ordered Hf<sub>0.5</sub>Zr<sub>0.5</sub>WP<sub>2</sub> (Pmm2, orthorhombic) (-2.25% biaxial strain in the (010) plane) was studied in PBEsol (remark: doubtful), where its average DOS within approximately ±0.2 eV of the Fermi level equals 0.132 states/eV per atom.

As measured, MgZnO2 (alloy, P63mc) has a band gap of 4.5 eV (film). Within LDA, MgZnO2 (R3m) (at 12 GPa) is found to have a calculated band gap E<sub>g</sub> of 1.94 eV.

Co3 Ru1 Si4 (R3, rhombohedral) (+0.5% uniaxial strain along [1-100]) was studied in revPBE, where its average DOS within approximately ±0.2 eV of the Fermi level equals 0.571 states/eV per atom, its spin polarization near the Fermi level equals -47.31 % and its largest local spin magnetic moment μ<sub>spin</sub> equals 0.278 μB.

Within PET-OMAD-S+D3(BJ) (machine-learned potential), Ge1 In2 Mg1 O6 (P-6m2, hexagonal) is found to have a mean atomic volume of 11.7 A^3/atom.

Within PBE, Mo1 N4 Nb2 Zr1 (Cm, monoclinic) is found to have a formation energy per atom of -0.95 eV per atom.

Measurements on GeTe (Fm-3m) at ambient pressure find a volume of 27.27 Å³/atom (diffraction). alpha-germanium monotelluride (at 6 GPa) was studied in PBEsol, where its mean atomic volume equals 23.7 A^3/atom.

Hf4 Hg3 O12 Sn1 (Im-3, cubic) was studied in PBEsol, where its conduction-band effective mass equals 2.88 m₀.

Within PBE+D3, Li4I3Cl (Pm-3m) (remark: doubtful: it includes the strain energy of another functional's geometry) is found to have a formation energy per atom of -1.57 eV per atom.

ordered Zr<sub>0.5</sub>Ti<sub>0.5</sub>Cu (Amm2, orthorhombic) was studied in EAM (force field) (remark: doubtful: it relaxed to a cell whose proportions differ from the given one's by over 8%), where its minimum optical phonon frequency ω<sub>min</sub> at the Γ point (imaginary modes negative) equals 61.16 cm-1.

MgGeN2 (P3m1) (+3% uniaxial strain along [0001]) was studied in PBEsol, where its mean atomic volume equals 12.2 A^3/atom.

Within PBEsol, calcite-type ferrous carbonate (+2% biaxial strain in the (11-20) plane) is found to have an out-of-plane strain ε<sub>⊥</sub> for the (11-20) orientation of -1.702 %.

An atomically thin sheet of ordered Ge<sub>0.5</sub>Sn<sub>0.5</sub>SSe (-2.4% uniaxial strain along a shortest lattice vector) was studied in r2SCAN, where its conduction band minimum below the vacuum level equals 5.58 eV.

Within rSCAN, ordered NaTa<sub>0.5</sub>Nb<sub>0.5</sub>O<sub>3</sub> (Fm-3m, cubic) (at 12 GPa) is found to have a mean atomic volume of 11.8 A^3/atom.

Mg2TiGeO6 (R3) (+1% uniaxial strain along [0001]) was studied in MACE-MPA-0+D3(BJ) (machine-learned potential), where its mean atomic volume equals 10.2 A^3/atom.

Within PBE, PbSiGe6 (Amm2) (+0.8% uniaxial strain along [010]) is found to have a mean atomic volume of 25.7 A^3/atom.

Within LDA, Ba1 O6 Pb1 Sn1 Ti1 (F-43m, cubic) (-2.4% uniaxial strain along [001]) is found to have a mean atomic volume of 12.6 A^3/atom.